Calculated properties

Crystal & Symmetry & System & Theory & Remark & Result & measured \\
\hline
pyrochlore La$_2$Zr$_2$O$_7$ & - & Si$_{O}$ center (next to 4 La), substituted fraction x = 1/28 & DD-RSH-CAM & - & calculated widest gap near the Fermi level 3.265 eV; calculated gap between filled and empty levels 3.021 eV & - \\
Gd$_2$Ti$_2$O$_7$ pyrochlore & - & Hf$_{Ti}$ center, substituted fraction x = 1/8 & HSE06 & doubtful: the cells may differ in a second way, such as a distortion that only some of them made, so their differences needn't come from the stated change & calculated widest gap near the Fermi level 4.574 eV; calculated gap between filled and empty levels 4.574 eV & undoped Gd2Ti2O7 (cubic pyrochlore, Fd-3m): band gap = 3.5 eV \\
SrV$_3$O$_7$ & Pmmn & Au$_{V}$ center (10-fold site), 8.33% Au-doped & DSH & doubtful & calculated widest gap near the Fermi level 2.684 eV & - \\
palmierite-type Ba$_3$Nb$_2$O$_8$ & - & Sc$_{Nb}$ center, substituted fraction x = 1/4 & BEEF-vdW & - & calculated widest gap near the Fermi level 4.228 eV; calculated gap between filled and empty levels 0.000 eV & - \\
HfTiSi2O8 & Pm & - & LDA & - & calculated widest gap near the Fermi level 1.783 eV; calculated gap between filled and empty levels 1.783 eV & - \\
Al$_2$BAs$_3$ & I$\bar{4}$m2 & - & MN12-L & - & calculated widest gap near the Fermi level 1.251 eV; calculated gap between filled and empty levels 1.251 eV & - \\
PbSe$_2$ & I4/mcm & S$_{Se}$ center, substituted fraction x = 1/16 & HSE06 & - & calculated widest gap near the Fermi level 0.272 eV; calculated gap between filled and empty levels 0.272 eV & - \\
Ga$_5$AlAs$_6$ & P31m & - & HSE06 & - & calculated widest gap near the Fermi level 1.463 eV; calculated gap between filled and empty levels 1.463 eV & - \\
Mg$_2$Cd$_2$ZnS$_5$ & Cm & Cu$_{Zn}$ center, substituted fraction x = 1/5 & HSE06 & - & calculated widest gap near the Fermi level 1.591 eV; calculated gap between filled and empty levels 1.378 eV; net spin moment of the cell 1 μB; largest spin moment on one atom 0.571 μB & - \\
ZrO$_2$ & P4$_2$/nmc & Zn$_{Zr}$ center, substituted fraction x = 1/8 & HSE06 & - & calculated widest gap near the Fermi level 4.589 eV; calculated gap between filled and empty levels 0.000 eV; net spin moment of the cell 2 μB; largest spin moment on one atom 0.288 μB & undoped ZrO2 (tetragonal, P42/nmc): band gap = 5.8 eV \\
CuAlTe2 & I-42d & Ag substituting for Al, 10% Ag & HSE06 & doubtful: the k-mesh, or the interpolation on it, may be too coarse & calculated widest gap near the Fermi level 1.870 eV & undoped CuAlTe2 (chalcopyrite, I-42d): band gap = 2.06 eV (300 K) \\
BaMg2Sb2 & C2/c & Te substituting for Sb, 1 in 16 & r²SCAN & - & calculated widest gap near the Fermi level 1.321 eV; calculated gap between filled and empty levels 0.000 eV & - \\
Ba$_3$La$_4$O$_9$ & R3 & Y$_{La}$ center (site 4 of 4), substituted fraction x = 1/8 & DSH & - & calculated widest gap near the Fermi level 5.768 eV; calculated gap between filled and empty levels 5.768 eV & - \\
Cu3AsS4 & Pmn21 & Pb substituting for Cu (site 1 of 2), 1 in 12 & HSE06 & doubtful & calculated widest gap near the Fermi level 0.667 eV & undoped Cu3AsS4 (Pmn21): band gap = 1.24 eV \\
InAl$_3$P$_2$Sb$_2$ & Cmm2 & Se$_{Sb}$ center, substituted fraction x = 1/8 & LDA & - & calculated widest gap near the Fermi level 0.294 eV; calculated gap between filled and empty levels 0.000 eV & - \\
trigonal silver fulminate (AgNCO) & R$\bar{3}$ & P$_{O}$ center, substituted fraction x = 1/6 & r²SCAN & - & calculated widest gap near the Fermi level 1.345 eV; calculated gap between filled and empty levels 0.000 eV & - \\